Computed values

CoPS3 (cobalt phosphorus trisulfide) (C2/m) was studied in optB86b-vdW, where its longitudinal speed of sound equals 4.30 km/s, its transverse speed of sound equals 2.22 km/s and its Debye temperature equals 246 K. Experimentally, BiMn2O5 (Pbam) has a volume of 11.59 Å³/atom (diffraction). mullite-type BiMn2O5 was studied in MS2, where its volume equals 11.5 Å³ per atom. Measurements on ZrPd (Cm) find a formation enthalpy of -122.6 kJ/mol (high-temperature mixing calorimetry at 1400 K). ZrPd (Cmcm) was studied in r2SCAN0, where its formation energy equals -0.79 eV per atom. In the lab, CrO2 (P42/mnm) shows a cohesive energy of 5.16 eV per atom. Within r2SCAN, rutile chromium dioxide is found to have a cohesive energy of 5.24 eV per atom. PbVO3Cl (Pnma) was studied in rVV10, where its volume equals 16.2 Å³ per atom. Within HSE06, cubic double perovskite barium magnesium tungstate (geometry: r2SCAN) is found to have a computed band gap of 4.33 eV. spinel Sn3N4 (Fd-3m) was studied in r2SCAN0, where its elastic constant C33 equals 320 GPa, its elastic constant C44 equals 157 GPa and its elastic constant C66 equals 157 GPa. When HfZn2 (Fd-3m) is measured, the volume is 16.34 Å³/atom (diffraction). Within r2SCANh, C15 HfZn2 is found to have a volume of 16.2 Å³ per atom. Measurements on SnS2 (P-3m1) find an electronic permittivity of 7.6 (in the basal plane, infrared reflectivity). berndtite (tin(IV) sulfide) (P-3m1) was studied in B3LYP (remark: it relaxed far from the starting structure), where its electronic permittivity equals 4.20. When NiAl (Pm-3m) is measured, the shear modulus is 71.5 GPa (polycrystal, 295 K), the Young's modulus is 195 GPa (single crystal, scanning acoustic microscopy and depth-sensing indentation), the Poisson's ratio is 0.318 (ultrasonic pulse-echo), the C11 is 212 GPa and the C12 is 143.2 GPa (B2). beta-nickel monoaluminide was studied in r2SCAN, where its isotropic shear modulus equals 84.4 GPa, its isotropic Young's modulus equals 219 GPa, its isotropic Poisson's ratio equals 0.295, its elastic constant C11 equals 234 GPa, its elastic constant C12 equals 150 GPa and its elastic constant C13 equals 150 GPa. In the lab, GaAs (F-43m) shows a formation enthalpy of -74 kJ/mol (zincblende). Within HSE06, zinc-blende GaAs (F-43m) is found to have a formation energy of -0.45 eV per atom. As measured, ScF3 (Pm-3m) has a cohesive energy of 5.86 eV per atom (heats of formation). Within r2SCAN, ReO3-type scandium trifluoride is found to have a cohesive energy of 5.92 eV per atom. Within PBE, C14 YOs2 (P63/mmc) is found to have a net magnetic moment of 0.00 μB per atom. Within G0W0 from HSE06, FeOCl (ferric oxychloride) (Pmmn) (r2SCAN+U+rVV10 relaxed structure) is found to have a computed least direct gap of 3.96 eV. In experiments on K3Ta2AsS11 (Cc), the optical gap is 2.21 eV (powder, electronic absorption spectroscopy). K3Ta2AsS11 (Cc) (geometry: r2SCAN) was studied in LC-ωPBE, where its computed band gap equals 7.69 eV. Experiment gives ScCo2 (Fd-3m) a = 6.921 Å (C15 Cu2Mg type). Within PBEsol, ScCo2 (Fd-3m) is found to have a lattice constant a of 6.745 Å.